Computed values

| Crystal | Space group | System | Theory | Result | experiment |
|---|---|---|---|---|---|
| C12H6KN4O2S | #11 | - | DFT-HSE06 | computed lowest direct bandgap 1.16 eV | - |
| SrCuSb | #194 | - | GW (G0W0@HSE06) | computed lowest direct bandgap 1.28 eV | - |
| CuAlTe2 | #122 | - | GW (G0W0@r²SCAN) | computed lowest direct bandgap 2.46 eV; computed band-gap energy (incl. SOC) 2.32 eV; computed spin-orbit-corrected direct band-gap energy 2.32 eV | band gap 2.06 eV, band gap 2.06 eV |
| rock-salt AgBr | #225 | on the r2SCAN structure | G0W0@HSE06 | computed lowest direct bandgap 4.46 eV | AgBr (phase not stated): smallest direct gap 4.44 eV (4.2 K, exciton peak plus binding energy, optical absorption) |
| K2Hg2NiBr8 | #12 | - | DFT-HSE06 | computed lowest direct bandgap 2.75 eV; computed band-gap energy (incl. SOC) 2.74 eV | - |
| skutterudite CoAs3 | - | on the r2SCAN structure | G0W0@r²SCAN, plus r²SCAN's shift by spin-orbit coupling | computed lowest direct bandgap 0.33 eV | band gap 0.25 eV (skutterudite, approximate) |
| Ac2Br5 | #11 | - | r²SCAN+rVV10 | computed lowest direct bandgap 1.01 eV; computed band-gap energy (incl. SOC) 0.83 eV | - |
| CuTaS3 | #62 | - | GW (G0W0@r²SCAN) | computed lowest direct bandgap 1.19 eV; quasiparticle weight at the conduction band minimum 0.73; computed band-gap energy (incl. SOC) 1.17 eV; computed spin-orbit-corrected direct band-gap energy 1.19 eV | optical gap 1.0 eV (roughly, at an unstated temperature, by diffuse reflectance, on a powder) |
| SrRhF6 | #2 | - | DFT-HSE06 | computed lowest direct bandgap 2.32 eV | - |
| spinel Sn3N4 | #227 | on the r2SCAN structure | an optimally tuned hybrid with spin-orbit coupling | computed lowest direct bandgap 1.56 eV | band gap 1.55 eV (γ, spinel) |
| C6H4Br5Mo2S4 | #148 | - | r²SCAN+rVV10 | computed lowest direct bandgap 0.47 eV | - |
| Ba2LaCu5S6 | #12 | - | GW (G0W0@r²SCAN) | computed lowest direct bandgap 2.16 eV; computed band-gap energy (incl. SOC) 1.98 eV; computed spin-orbit-corrected direct band-gap energy 2.15 eV | - |